Calculated properties

compound, symmetry, theory, volume [A^3/atom], measured
Ba₆CaNi₂W₃O₁₈, P3̄m1, DFT (r2SCAN), 13.7, -
Sn₃V₄O₁₆, P1̄, DFT (r2SCAN), 13.6, -
Hf₃CoSi₃, C2/m, DFT (r2SCAN), 15.9, -
Nb3IrAl2, P6/mmm, DFT (r2SCAN), 16.4, -
Co2CuTe, P-3m1, DFT (r2SCAN), 17.4, -
Tb₃Co₂Ge₃, Cmcm, DFT (r2SCAN), 19.2, -
Mg₃NiV₄P₁₆O₄₈, P2, r2SCAN+U, 12.1, -
Zn7Be24GeTe32, P-43m, HSEsol, 23.6, -
HfTaWC₃, P6₃mc, DFT (r2SCAN), 11.2, -
PtAuTiTe₆, P312, r2SCAN+D4, 26.6, -
WN₂, Fd3̄m, r2SCAN+rVV10, 25.6, WN2 (R-3m): volume = 13.18 Å³/atom (diffraction)
Bi₂GeI₂, R3̄m, HSE06+D3, 34.4, -
Ba₂P, R3̄m, DFT (r2SCAN), 49.6, -
MnO3Cl, Cmc21, HSE06+D3, 17.7, -
SnTaS₂, R3̄m, r2SCAN+rVV10, 20.9, SnTaS2 (P63/mmc): volume = 20.49 Å³/atom (diffraction)
Cs3Ga2Mo3Te7, C2/m, r2SCAN+rVV10, 34.7, -
NaSr₃AlAs₂Se₂, P2/m, r2SCAN+rVV10, 27.3, -
Lu₁₄ZrTe₁₈, P1̄, r2SCAN+rVV10, 28.7, -
YAlBr₆, C2/c, DFT (r2SCAN), 40.6, -
GeSiS₃, P2₁/c, DFT (r2SCAN), 25.5, -
Al₃BC, Pnma, DFT (r2SCAN), 12.1, -
Hg₄Cd₃₀Te, P3, DFT (r2SCAN), 23.4, -
Co₂GaSb, P2₁, r2SCAN+rVV10, 13.8, -
Zn₁₆SiTe₁₅, I4̄3m, r2SCANh, 28.0, -
MnIr2Al4, Immm, DFT (r2SCAN), 13.9, -
LiB₂₄N₂₄, P3̄1m, r2SCAN+D4, 8.7, -
In₂Ti₆N₇, P3̄m1, DFT (r2SCAN), 11.5, -
Y₂Si₄N₇, Cm, DFT (r2SCAN), 12.2, -
Nb5Pb2Te2, I4/mmm, r2SCAN+rVV10, 22.9, -
Zn₂SeF₂, P4̄m2, r2SCAN+rVV10, 20.2, -
LaCdAsTe, P3̄m1, r2SCAN+rVV10, 31.2, -
Mg4InSbTe4, P21, hybrid DFT (HSE06), 34.2, -